According to r²SCAN+rVV10, thallium neptunium plutonium sulfide (Tl2NpPuS4) in P2/m has a largest magnetic moment from the spin density integrated over an atomic sphere of 4.76 Bohr magnetons.
In experiments on BaNi2(AsO4)2 (R-3), the ordered moment is 2 μB (for Ni, 4.2 K, neutron diffraction). According to r²SCAN+U, BaNi2(AsO4)2 in R-3 has a largest magnetic moment from the spin density integrated over an atomic sphere of 1.71 Bohr magnetons.
At the r²SCAN+rVV10 level, niobium disulphide (NbS2) in P1 shows a largest magnetic moment from the spin density integrated over an atomic sphere of 0.41 Bohr magnetons.
At the r²SCAN+U level, rubidium silver nickel chloride (Rb3AgNi2Cl9) in P-3m1 shows a largest magnetic moment from the spin density integrated over an atomic sphere of 1.60 Bohr magnetons.
At the r²SCAN+U+rVV10 level, NiCl2·2H2O in C2/m shows a largest magnetic moment from the spin density integrated over an atomic sphere of 1.68 Bohr magnetons.
According to r2SCAN, the Mn-Pt-Ga compound Mn3Pt4Ga in I4/mmm has a largest magnetic moment from the spin density integrated over an atomic sphere of 4.07 Bohr magnetons.
At the r2SCAN level, rubidium rhodium oxide (Rb4RhO4) in I4/m shows a largest magnetic moment from the spin density integrated over an atomic sphere of 1.33 Bohr magnetons.
According to r2SCAN, strontium bismuth iridium oxide (SrBi2IrO6) in P2_1/c has a largest magnetic moment from the spin density integrated over an atomic sphere of 0.46 Bohr magnetons and a total energy of the lowest non-AM ordering minus that of the lowest AM ordering of -4.2 meV per magnetic atom.
According to r²SCAN+U, FeClF in P42/mmc has a largest magnetic moment from the spin density integrated over an atomic sphere of 3.34 Bohr magnetons and a total energy of the lowest non-AM ordering minus that of the lowest AM ordering of -19 meV per magnetic atom.
At the r2SCAN level, CrPd6Au5 in P2/m shows a largest magnetic moment from the spin density integrated over an atomic sphere of 3.49 Bohr magnetons.
According to r2SCAN, the Co-Rh-Ir compound CoRhIr4 in Pmmn has a largest magnetic moment from the spin density integrated over an atomic sphere of 1.94 Bohr magnetons.
At the r2SCAN level, the Sc-Cr-Mn compound ScCrMn in I2_12_12_1 shows a largest magnetic moment from the spin density integrated over an atomic sphere of 3.62 Bohr magnetons and a total energy of the lowest non-AM ordering minus that of the lowest AM ordering of -18 meV per magnetic atom.